monoclinic vanadium platinum germanide (VPtGe) [P21/m], +3% (100) biaxial strain / DFT-r2SCAN / a-axis length 3.874 Å / lattice constant b 3.523 Å / c 6.639 Å / ρ 11.88 g cm⁻³ / avg. NN distance rNN 2.588 Å / minimum first-shell distance around V 2.611 Å
KNa4CuO2Se [P4/mmm], +3% uniaxial strain along [001] / DFT-r2SCAN / volume 21.1 A^3/atom
tetragonal lead mercury tin telluride (Pb2HgSnTe4) [P4mm] / DFT-PBEsol (remark: without LO-TO splitting) / ω_max(Γ) 111 cm^-1
RbPtO6Cl [P312], -1% uniaxial strain along [0001] / r2SCAN+rVV10 / strain energy per atom 0.317 meV/atom / uniaxial tensile stress (negative in compression) -0.716 GPa
InN [F-43m], -3% biaxial strain in the (110) plane / DFT-HSE06 / volume 14.9 A^3/atom [experimental value: unstrained InN (P63mc): volume 15.39 Å³/atom (diffraction)]
tetragonal Ni-Ag-In compound NiAgIn4 [P4/mmm], at 6 gigapascals / DFT-HSE06 (remark: without LO-TO splitting) / ω_max(Γ) 210 cm^-1
rhombohedral CuInTe2 (copper indium telluride) [R3m] / DFT-HSE06 (remark: doubtful: it includes the strain energy of another functional's geometry) / ΔHf -0.37 eV/atom [experimental value: CuInTe2 (I-42d): formation enthalpy -107.1 kJ/mol]
γ'-molybdenum monocarbide, lattice fixed to that of MoN / PET-OMat-S (machine-learned potential) (remark: without LO-TO splitting) / ω_max(Γ) 738 cm^-1